## trigonal Ti5Cu3Al2 (space group P3m1)
r2SCAN meta-GGA results
lattice parameter along the a axis: 2.844 Å
c-axis lattice parameter: 21.76 Å
density: 5.273 g/cm^3
mean distance to the closest neighbouring atom: 2.668 Å

## K2NiF4-type Ca2GeO4, ε_[110] = +0.5%, uniaxial
HSE06 hybrid DFT results
lattice parameter along the a axis: 3.742 Å
c-axis lattice parameter: 11.70 Å
density: 4.393 g/cm^3
mean distance to the closest neighbouring atom: 1.987 Å
minimum first-shell coordination distance d_min of Ca: 2.265 Å
longest Ca bond length in the first coordination shell: 2.660 Å
experiment: unstrained Ca2GeO4 (K2NiF4 type, I4/mmm): a = 3.7, c = 11.88 Å (298 K, X-ray powder diffraction), density 4.42 g/cm³ (298 K, X-ray density, X-ray powder diffraction)

## Sc9Pd11 (space group I4/m), at 4 GPa
r2SCAN meta-GGA results
lattice parameter along the a axis: 10.10 Å
c-axis lattice parameter: 6.679 Å
density: 7.680 g/cm^3
mean distance to the closest neighbouring atom: 2.737 Å
Sc-site bond distance averaged over the first neighbor shell: 2.822 Å

## Lu2CCl2 (space group R-3m), at 2 GPa
HSE06+D3 results
lattice parameter along the a axis: 3.577 Å
c-axis lattice parameter: 26.61 Å
density: 7.313 g/cm^3
mean distance to the closest neighbouring atom: 2.536 Å
minimum first-shell coordination distance d_min of Cl: 2.686 Å
longest Cl bond length in the first coordination shell: 2.686 Å
experiment: Lu2CCl2 (3-layer polytype, R-3m) at ambient pressure: a = 3.602, c = 27.16 Å (X-ray diffraction)

## orthorhombic C2N2Se (space group Cmce), at 2 GPa
r2SCAN+D3(BJ) results
lattice parameter along the a axis: 8.847 Å
b-axis length: 6.913 Å
c-axis lattice parameter: 11.65 Å
density: 2.442 g/cm^3
mean distance to the closest neighbouring atom: 1.293 Å
minimum first-shell coordination distance d_min of Se: 1.851 Å

## monoclinic RbLiH2Br2Cl2 (space group C2), ε_[010] = -1.2%, uniaxial
HSE06 hybrid DFT results
lattice parameter along the a axis: 10.58 Å
b-axis length: 8.192 Å
c-axis lattice parameter: 5.939 Å
density: 2.514 g/cm^3
mean distance to the closest neighbouring atom: 1.936 Å
minimum first-shell coordination distance d_min of Li: 2.481 Å

## trigonal SnVMoS6 (space group P3m1), at 3 GPa
rev-vdW-DF2 results
lattice parameter along the a axis: 3.367 Å
c-axis lattice parameter: 16.52 Å
density: 4.689 g/cm^3
mean distance to the closest neighbouring atom: 2.442 Å
minimum first-shell coordination distance d_min of Mo: 2.442 Å
longest Mo bond length in the first coordination shell: 2.442 Å

## tetragonal KAlSe2 (space group I-42d), at 6 GPa
HSE06 hybrid DFT results
lattice parameter along the a axis: 7.083 Å
c-axis lattice parameter: 7.746 Å
density: 3.829 g/cm^3
mean distance to the closest neighbouring atom: 2.532 Å
minimum first-shell coordination distance d_min of K: 3.096 Å
longest K bond length in the first coordination shell: 3.096 Å

## tetragonal LaPdAuSn2 (space group P4/nmm), ε_[110] = -0.75%, uniaxial
r2SCAN meta-GGA results
lattice parameter along the a axis: 4.650 Å
c-axis lattice parameter: 10.84 Å
density: 9.631 g/cm^3
mean distance to the closest neighbouring atom: 2.818 Å
minimum first-shell coordination distance d_min of Pd: 2.589 Å
longest Pd bond length in the first coordination shell: 2.675 Å

## trigonal Co3AgCu2 (space group P3m1)
r2SCAN meta-GGA results
lattice parameter along the a axis: 2.577 Å
c-axis lattice parameter: 12.80 Å
density: 9.288 g/cm^3
mean distance to the closest neighbouring atom: 2.500 Å

## trigonal Hf2SnS4Se2 (space group P3m1), biaxially strained by +0.75% in the (0001) plane
r2SCAN+D3(BJ) results
lattice parameter along the a axis: 3.708 Å
c-axis lattice parameter: 17.96 Å
density: 5.918 g/cm^3
mean distance to the closest neighbouring atom: 2.584 Å
minimum first-shell coordination distance d_min of Se: 2.668 Å
longest Se bond length in the first coordination shell: 2.675 Å

## rhombohedral In3Al2N4Sb (space group R3m), at 4.5 GPa
r2SCAN meta-GGA results
lattice parameter along the a axis: 3.484 Å
c-axis lattice parameter: 45.66 Å
density: 5.981 g/cm^3
mean distance to the closest neighbouring atom: 2.094 Å
minimum first-shell coordination distance d_min of N: 1.816 Å
longest N bond length in the first coordination shell: 2.241 Å

## Pt2NiAl3 (space group P-4m2), at 16 GPa
r2SCAN meta-GGA results
lattice parameter along the a axis: 3.936 Å
c-axis lattice parameter: 5.832 Å
density: 9.737 g/cm^3
mean distance to the closest neighbouring atom: 2.448 Å
minimum first-shell coordination distance d_min of Ni: 2.452 Å
longest Ni bond length in the first coordination shell: 2.452 Å

## tetragonal Mg2CuGaSe4 (space group I-4), at 4 GPa
HSE06 hybrid DFT results
lattice parameter along the a axis: 5.668 Å
c-axis lattice parameter: 11.31 Å
density: 4.549 g/cm^3
mean distance to the closest neighbouring atom: 2.420 Å
minimum first-shell coordination distance d_min of Mg: 2.508 Å
longest Mg bond length in the first coordination shell: 2.525 Å

## monoclinic LaIn2BiSe4 (space group P2/m)
r2SCAN meta-GGA results
lattice parameter along the a axis: 7.486 Å
b-axis length: 4.328 Å
c-axis lattice parameter: 7.961 Å
density: 6.063 g/cm^3
mean distance to the closest neighbouring atom: 3.061 Å
β (conventional cell): 108.4 deg

## monoclinic PdB2F8 (space group C2/m)
rev-vdW-DF2 results
remark: doubtful
lattice parameter along the a axis: 10.16 Å
b-axis length: 6.086 Å